formula & space group & case & experiment & method & remark & result \\
\hline
LuIrAl & P-62m & (10-10) surface, 12.0 Å film & - & DFT-r2SCAN & - & density of states within about 0.2 eV of the Fermi level 0.684 states/eV per atom \\
rhombohedral Co2 Fe3 Ni2 & R3m & Pd(Ni) defect (site 2 of 2), doped with 25% palladium & - & BEEF-vdW & - & density of states within about 0.4 eV of the Fermi level 1.171 states/eV per atom; spin polarisation near the Fermi level -57.49 %; net spin moment of the cell 23.92 μB; largest spin moment on one atom 2.650 μB \\
monoclinic Al4 Cu3 Ir4 Mo1 & C2 & neutral V(Ir) defect (next to 5 Al, 4 Cu, 2 Ir and 1 Mo), 36-atom simulation cell, with respect to the elemental phases & - & PET-MAD-S 1.6 (machine-learned potential) & - & defect formation energy 2.65 eV \\
α-cristobalite germania & - & Ir(Ge) defect, 1-in-8 replacement & undoped GeO2 (rutile, P42/mnm): band gap 4.68 eV (10 K, optical absorption) & DFT-PBEsol & doubtful & calculated widest gap near the Fermi level 0.869 eV \\
orthorhombic Ir1 P1 Te1 & Pmn21 & - & - & DFT (LDA) & doubtful: the gap is so narrow that the bands may be inverted & mean electron mass 0.43 m_e \\
orthorhombic Al9 Co2 Y3 & Immm & - & - & TM & - & density of states within about 0.4 eV of the Fermi level 0.428 states/eV per atom \\
orthorhombic Ag2 Si1 Sn1 Te4 & Fmm2 & neutral Ag(Sn) defect, 32-atom simulation cell, with respect to the elemental phases & - & DFT (LDA) & doubtful: it includes the strain energy of another functional's geometry & defect formation energy 0.39 eV \\
hexagonal scandium monosulfide & P63/mmc & - & - & optB88-vdW & - & density of states within about 0.4 eV of the Fermi level 0.431 states/eV per atom \\
monoclinic Au2 Ba2 Sn1 & C2/m & - & - & r2SCAN+rVV10 & - & density of states within about 0.4 eV of the Fermi level 0.364 states/eV per atom \\
Sr5Mg & - & (10-10) film, about 12 Å thick ({11-20} on the underlying hexagonal axes), with Ca for the outermost Sr & - & DFT (LDA) & - & work function 1.35 eV \\
monoclinic Bi2 S3 Se1 & Cm & - & - & rev-vdW-DF2 & - & energy of formation -0.39 eV/atom \\
cubic Ga3 Ru1 Tb1 & Pm-3m & Ag(Ru) defect, 1-in-6 replacement & - & DFT-PBEsol & doubtful & net spin moment of the cell 35.06 μB \\
triclinic Ge1 Si2 Sn2 & P-1 & As(Ge) defect, 1-in-6 replacement & - & DFT-PBEsol & - & calculated gap between filled and empty levels 0.000 eV \\
orthorhombic Au2 Se4 Si1 Sr1(010) surface & I222 & 11.6-Å-thick slab & - & DFT-r2SCAN & - & electron affinity 3.73 eV \\
AgCuS6 & C2/m & - & - & r2SCAN+D3(BJ) & - & energy of formation -0.10 eV/atom \\
rhombohedral Bi1 Ca2 S1 & R-3m & O(S) defect, 1-in-7 replacement & - & DFT (LDA) & doubtful: it includes the strain energy of another functional's geometry & substitution energy -1.21 eV \\
Cd3Hg2ZnTe6 & P1 & Bi substituting for Te (site 6 of 6), 1 in 18 & - & DFT-HSE06 & doubtful: it includes the strain energy of another functional's geometry & substitution energy 2.30 eV \\
tetragonal Pt3 Ru1 Y4(110) surface & P4/mmm & 9.7-Å-thick slab & - & r2SCAN+SOC & doubtful & density of states within about 0.2 eV of the Fermi level 0.547 states/eV per atom \\
InBiO2 & R-3m & (10-10) surface, 8.7 Å film & - & HISS & doubtful: it includes the strain energy of another functional's geometry & surface energy 0.85 J/m2 \\
hexagonal lithium niobite & P63/mmc & Co(Li) defect, 1-in-8 replacement & - & r2SCAN+rVV10 & - & substitution energy 4.18 eV \\
MgHf2S4 & C2/m & (110) surface, 10.2 Å film & - & DFT-HSE06 & - & calculated band gap 0.00 eV \\
tetragonal Ni2 Se4 Zn1 & I41/amd & - & - & DFT-HSE06 & - & density of states within about 0.4 eV of the Fermi level 0.526 states/eV per atom \\
Co4Pd2Ni & R3m & - & - & DFT-PBEsol & - & energy of formation 0.10 eV/atom \\
monoclinic Cu2 S3 Zr1(110) surface & C2/m & 10.9-Å-thick slab & - & DFT-r2SCAN & - & electron affinity 4.58 eV \\
body-centered cubic gold & - & Sb(Au) defect, 1-in-32 replacement & - & DFT-r2SCAN & - & density of states within about 0.4 eV of the Fermi level 0.288 states/eV per atom \\
hexagonal strontia(10-11) surface & P63/mmc & 11.9-Å-thick slab & - & DFT-r2SCAN & - & surface energy 1.05 J/m2 \\
tetragonal Au1 Cu2 Mg1(100) surface & I4/mmm & 7.7-Å-thick slab & - & HSEsol+SOC & doubtful & density of states within about 0.2 eV of the Fermi level 0.268 states/eV per atom \\
monoclinic As5 P1 Y6 & C2/m & neutral V(As) defect (site 3 of 3), simulation box of 36 atoms & - & DFT-r2SCAN & - & density of states within about 0.4 eV of the Fermi level 0.175 states/eV per atom \\
L12 Fe3Ga & Pm-3m & Pb substituting for Ga, 1 in 8 & - & optB88-vdW & doubtful: it includes the strain energy of another functional's geometry & substitution energy 2.26 eV \\
tetragonal Ag1 Au1 Ti4 & P4/mmm & neutral Ag(Ti) defect (next to 4 Ag and 8 Ti), simulation box of 24 atoms & - & DFT-r2SCAN & - & density of states within about 0.4 eV of the Fermi level 0.741 states/eV per atom \\
tetragonal Au2 Cu1 & I4/mmm & Cd(Au) defect, 1-in-18 replacement & - & DFT (LDA) & doubtful: the cells may differ in a second way, such as a distortion that only some of them made, so their differences needn't come from the stated change & density of states within about 0.4 eV of the Fermi level 0.286 states/eV per atom \\
hexagonal Co2 Ga4 Hf3 & P-6 & Sn(Ga) defect (9-fold site), doped with 8.33% tin & - & DFT-PBEsol & - & density of states within about 0.4 eV of the Fermi level 0.480 states/eV per atom \\